Computed values

With PBE, we obtain for monoclinic SnSi3CGe3 (Cm) a lattice constant a of 12.68 Å, a lattice constant b of 3.878 Å, a lattice constant c of 6.705 Å, a density of 4.422 g/cm³, a mean distance to the nearest neighbour of 2.206 Å and a β of the conventional cell of 99.66 °.
Calculations on hexagonal yttrium orthoferrite (YFeO3) (P6_3/mmc) ((0001) plane strained biaxially by +4.5%) with r2SCAN (remark: not the ground state) yield a lattice constant a of 3.704 Å, a lattice constant c of 10.98 Å, a density of 4.904 g/cm³, a mean distance to the nearest neighbour of 2.011 Å, a shortest distance from Y to its first shell of neighbours of 2.312 Å and a longest distance from Y to its first shell of neighbours of 2.312 Å. In experiments on unstrained YFeO3 (P63/mmc), a = 3.51, c = 11.759 Å (Rietveld refinement of powder diffraction). In experiments on unstrained YFeO3 (perovskite, Pnma), the density is 5.667 g/cm³ (from unit-cell volume).